Calculated properties

- Ga₂AlBAs₄ (P-42m): rev-vdW-DF2 calculated widest DOS gap near the Fermi level EF 0.513 eV, calculated HOMO-LUMO energy gap ΔEHL 0.513 eV
- VNCl4 (P-1): HSE06+D3(BJ) calculated widest DOS gap near the Fermi level EF 2.662 eV, calculated HOMO-LUMO energy gap ΔEHL 2.662 eV
- Mg₂SiO₄ (P-3m1), Na_Mg (site 1 of 2), 1 out of 12: PBEsol calculated widest DOS gap near the Fermi level EF 4.635 eV, calculated HOMO-LUMO energy gap ΔEHL 0.000 eV; vs measured: undoped Mg2SiO4 (Pnma): optical gap = 8.4 eV (optical absorption and reflectivity)
- HfGe3Si2N8 (C2/m), neutral Ge-on-Si antisite, 28-atom cell: DD-r2SCANH calculated widest DOS gap near the Fermi level EF 2.724 eV, calculated HOMO-LUMO energy gap ΔEHL 2.724 eV
- ZnO2 (Pa-3), As substituting for Zn, 1 in 16: LC-ωPBE calculated widest DOS gap near the Fermi level EF 5.591 eV, calculated HOMO-LUMO energy gap ΔEHL 0.000 eV; vs measured: ZnO2 (Pa-3): band gap = 4.6 eV (nanostructure, optical absorption)
- ilmenite-type MgTiO₃, Pd_Ti, 1 out of 8: M06-2X calculated widest DOS gap near the Fermi level EF 7.450 eV, calculated HOMO-LUMO energy gap ΔEHL 7.450 eV; vs measured: undoped MgTiO3 (R-3): band gap = 3.7 eV (298 K)
- In2AlAs3 (P63mc), neutral As-on-In antisite (site 2 of 2), 36-atom cell: HSE06 calculated widest DOS gap near the Fermi level EF 0.698 eV, calculated HOMO-LUMO energy gap ΔEHL 0.698 eV
- Ca₂MnO₃ (P-3m1), Bi_Mn, 1 out of 4: HSE06 calculated widest DOS gap near the Fermi level EF 1.750 eV, calculated HOMO-LUMO energy gap ΔEHL 0.771 eV, maximum local spin moment 4.568 Bohr magnetons
- 2H-CuAlO2 (P63/mmc), Pd substituting for Al, 1 in 8: PBEsol (remark: doubtful: the moment doesn't fit the electron count, so bands are partly filled on this k-mesh) calculated widest DOS gap near the Fermi level EF 0.416 eV, calculated HOMO-LUMO energy gap ΔEHL 0.000 eV
- Ag₂ZnI₄ (Pmn2₁), Cd_Zn, 1 out of 4: LDA calculated widest DOS gap near the Fermi level EF 1.821 eV, calculated HOMO-LUMO energy gap ΔEHL 1.821 eV
- Ag₂ZnSnS₃Te (P1), Cl_Te, 1 out of 5: HSE06 calculated widest DOS gap near the Fermi level EF 0.875 eV, net spin magnetization integrated over the cell 1 Bohr magnetons, maximum local spin moment 0.183 Bohr magnetons
- MgZnSiO₄ (C2/m), neutral Vac_Mg (site 1 of 2), 28 atoms per supercell: r2SCAN+D3(BJ) calculated widest DOS gap near the Fermi level EF 4.016 eV, calculated HOMO-LUMO energy gap ΔEHL 0.000 eV
- Ba2Sc2O5 (Pbam), P substituting for O (site 2 of 3), 1 in 20: N12-SX calculated widest DOS gap near the Fermi level EF 1.943 eV, calculated HOMO-LUMO energy gap ΔEHL 1.943 eV, net spin magnetization integrated over the cell 1 Bohr magnetons, maximum local spin moment 0.359 Bohr magnetons
- Rb₂PdSe₂ (Immm), neutral Vac_Rb, 35 atoms per supercell: PBEsol calculated widest DOS gap near the Fermi level EF 0.894 eV, calculated HOMO-LUMO energy gap ΔEHL 0.000 eV
- O1-NiO₂ (P-3m1), In_Ni, 1 out of 9: r2SCANh calculated widest DOS gap near the Fermi level EF 1.078 eV, calculated HOMO-LUMO energy gap ΔEHL 0.000 eV
- NaAuO2 (Cmcm), Co substituting for Au, 1 in 8: HSE06 calculated widest DOS gap near the Fermi level EF 2.853 eV, calculated HOMO-LUMO energy gap ΔEHL 2.853 eV, net spin magnetization integrated over the cell 2 Bohr magnetons, maximum local spin moment 1.796 Bohr magnetons
- ordered FeTe₁.₅Se₀.₅ (Pm), neutral Se_Te (site 2 of 3), 24 atoms per supercell: PBE0 calculated widest DOS gap near the Fermi level EF 1.894 eV, calculated HOMO-LUMO energy gap ΔEHL 1.894 eV
- ScTl2BiS4 (P2/m), P substituting for S (6-fold site), 1 in 16: AK13 calculated widest DOS gap near the Fermi level EF 1.791 eV, calculated HOMO-LUMO energy gap ΔEHL 0.000 eV
- ordered GaP₀.₂₅As₀.₅Sb₀.₂₅ (P-42m), N_As, 1 out of 8: DD-r2SCANH calculated widest DOS gap near the Fermi level EF 0.491 eV, calculated HOMO-LUMO energy gap ΔEHL 0.491 eV
- MgZn2SeTe2 (P3m1), neutral Zn interstitial, 24-atom cell: M06 calculated widest DOS gap near the Fermi level EF 1.140 eV, calculated HOMO-LUMO energy gap ΔEHL 1.140 eV
- stannite-type Cu₂HgGeS₄, Te_Cu, 1 out of 10: HSE06 calculated widest DOS gap near the Fermi level EF 0.603 eV, calculated HOMO-LUMO energy gap ΔEHL 0.000 eV; vs measured: undoped Cu2HgGeS4 (high-temperature orthorhombic, Pmn21): band gap = 1.6 eV
- scheelite-type LuVO₄ (I4₁/a), Sn_V, 1 out of 4: r2SCAN calculated widest DOS gap near the Fermi level EF 2.735 eV, calculated HOMO-LUMO energy gap ΔEHL 0.000 eV; vs measured: undoped LuVO4 (I41/amd): band gap = 3.8 eV (single crystal)
- monoclinic LaNbO₄: HSE06 calculated widest DOS gap near the Fermi level EF 5.480 eV, calculated HOMO-LUMO energy gap ΔEHL 5.480 eV; vs measured: band gap = 4.35 eV (monoclinic fergusonite, powder, UV-vis diffuse reflectance)
- ZrSn4S6Se4 (P3m1), Te substituting for S (site 4 of 6), 1 in 18: r2SCAN+rVV10 calculated widest DOS gap near the Fermi level EF 0.847 eV, calculated HOMO-LUMO energy gap ΔEHL 0.847 eV
- thortveitite-type Sc₂Si₂O₇, Pd_Sc, with 16.7% palladium: PBEsol calculated widest DOS gap near the Fermi level EF 2.335 eV, calculated HOMO-LUMO energy gap ΔEHL 0.611 eV
- PbTiO3 (C2/c), Sn substituting for Pb (site 2 of 2), 1 in 8: r2SCAN calculated widest DOS gap near the Fermi level EF 2.790 eV, calculated HOMO-LUMO energy gap ΔEHL 2.790 eV
- Ruddlesden–Popper Sr₃Ti₂O₇ (I4/mmm), Cd_Ti, 1 out of 8: DD-r2SCANH (remark: doubtful) calculated widest DOS gap near the Fermi level EF 2.281 eV, net spin magnetization integrated over the cell 0.500 Bohr magnetons, maximum local spin moment 0.598 Bohr magnetons; vs measured: undoped Sr3Ti2O7 (layered perovskite, I4/mmm): band gap = 3.2 eV
- Rb₂NbSeCl₅ (I4mm), neutral Vac_Nb, 36 atoms per supercell: DD-RSH-CAM calculated widest DOS gap near the Fermi level EF 3.281 eV, calculated HOMO-LUMO energy gap ΔEHL 3.281 eV, net spin magnetization integrated over the cell 1 Bohr magnetons, maximum local spin moment 0.414 Bohr magnetons
- CdHgTe2 (Pm), neutral Cd vacancy (site 1 of 3), 24-atom cell: HSE06 calculated widest DOS gap near the Fermi level EF 0.671 eV, calculated HOMO-LUMO energy gap ΔEHL 0.000 eV
- half-Heusler ZrPdGe: evGW0@r2SCAN calculated widest DOS gap near the Fermi level EF 1.078 eV, calculated HOMO-LUMO energy gap ΔEHL 1.078 eV
- LiNbTe₂ (P6₃/mmc), Nb-site vanadium, 1 out of 8: HSE06 calculated widest DOS gap near the Fermi level EF 0.643 eV, calculated HOMO-LUMO energy gap ΔEHL 0.643 eV
- ordered SnS₀.₅Se₁.₅ (P3m1), neutral Sn_S (site 1 of 2), 36 atoms per supercell: RS-DDH calculated widest DOS gap near the Fermi level EF 0.422 eV, calculated HOMO-LUMO energy gap ΔEHL 0.059 eV